Simulation summary

Crystal  Space group  Case  Functional  Remark  Result  lab value
AlAuO$_2$  Pna2$_1$, No. 33  at the lattice parameters of AgAlO$_2$  M08-SO  -  calculated band gap 5.01 eV  -
C$_{14}$H$_8$O$_2$  P2$_1$/c, No. 14  -  MS1  -  electron effective mass 3.36 electron masses  -
Sc4AsTeSe3  P1  P1 order  GGA-PBEsol  -  volume 22.5 Å³ per atom  -
ordered In$_{0.75}$Al$_{0.25}$As  Cm, No. 8  -  r2SCAN meta-GGA  -  volume 27.0 Å³ per atom  -
PbLi$_2$GeS$_3$Se  Cm, No. 8  -  r2SCAN meta-GGA  -  formation energy -0.94 eV per atom  -
SnTaHfSe$_6$  Cm, No. 8  under an applied pressure of 1.5 GPa  r²SCAN+D3(BJ)  -  volume 23.8 Å³ per atom  -
ZnNi$_6$Mn  P4/mmm, No. 123  -  SevenNet-l3i5 (machine-learned potential)  -  bulk modulus 167 GPa  -
SnLa$_2$Br$_2$  P$\bar{3}$m1, No. 164  -  vdW-DF-C09  -  elastic constant C44 29.26 GPa; Poisson's ratio (Hill average) 0.311  -
Nb12MoW3  I4/mmm  -  N12  -  density of states within about 0.4 eV of the Fermi level 1.149 states/eV per atom  -
FeCr$_3$Ta$_2$  R$\bar{3}$m, No. 166  -  PET-OMat-S (machine-learned potential)  -  lowest optical phonon at the zone centre (negative if imaginary) 133.7 cm⁻¹  -
LiNbO3-type zinc metagermanate  -  under biaxial strain of -2.4% in the (11$\bar{2}$0) plane, other dimensions fixed  HSE06 hybrid DFT  -  calculated band gap 4.22 eV  -
C$_2$H$_3$AuClN  P2$_1$/m, No. 11  -  r²SCAN+D3(BJ)  -  onset of strong absorption (10 per μm) 3.979 eV; reflectance at 589 nm 11.16 %; refractive index at 589 nm 2.003; extinction coefficient at 589 nm 0.000; refractive index at 193 nm 1.633; extinction coefficient at 193 nm 0.771  -
WLi$_2$NaF$_6$  R$\bar{3}$, No. 148  -  r²SCAN+rVV10  doubtful: it includes the strain energy of another functional's geometry  formation energy -2.58 eV per atom  -
Rh$_4$SrP$_3$  P4/mmm, No. 123  -  GGA-PBEsol  without LO-TO splitting  highest zone-center phonon 404 cm⁻¹  -
Ga5NAs4  Imm2  -  DFT-LDA  -  density of states within about 0.2 eV of the Fermi level 0.021 states/eV per atom  -
Cd$_3$FeLu$_4$  P4/mmm, No. 123  -  PET-OMat-S (machine-learned potential)  doubtful: it relaxed to a cell whose proportions differ from the given one's by over 8%  volume 23.0 Å³ per atom  -
ordered In$_{0.25}$Al$_{0.75}$Sb$_{0.5}$As$_{0.5}$  R3m, No. 160  ε$_{biax}$ = -2.25% in the (0001) plane  mBEEF  -  energy relative to the unstrained cell 11.78 meV/atom; mean in-plane stress, positive in tension -3.097 GPa  -
CuZrMg$_2$  P4/mmm, No. 123  -  EAM (force field)  -  shear modulus (Hill average) 31.59 GPa; Young's modulus (Hill average) 85.55 GPa; energy relative to the I4/mmm structure 124.3 meV/atom; Poisson's ratio (Hill average) 0.354; longitudinal speed of sound in a polycrystal 5.635 km/s; transverse speed of sound in a polycrystal 2.680 km/s  -
Ba2RuPdZn  Imm2  -  r2SCAN meta-GGA  -  formation energy -0.14 eV per atom  -
WY$_6$O$_{12}$  R$\bar{3}$, No. 148  under an applied pressure of 8 GPa  PET-OMAD-S (machine-learned potential)  -  volume 12.6 Å³ per atom  WY6O12 (R-3) at ambient pressure: volume = 13.48 Å³/atom (diffraction)
RbNaBa2P2  P-4m2  -  r2SCAN meta-GGA  -  bulk modulus 27 GPa  -
Zr$_2$HfSe$_6$  P$\bar{3}$1c, No. 163  ε$_{biax}$ = +1% in the (0001) plane  r²SCAN+D3(BJ)  -  strain normal to the (0001) plane -0.461 %  -
GaNa$_3$Te$_4$  I$\bar{4}$2m, No. 121  -  r2SCAN meta-GGA  -  volume 37.5 Å³ per atom  -
K2VCl5Br  I4mm  -  PBEsol+DMFT  -  largest lasting moment of a d shell in the paramagnet 1.069 μB; largest instantaneous moment of a d shell 1.677 μB  -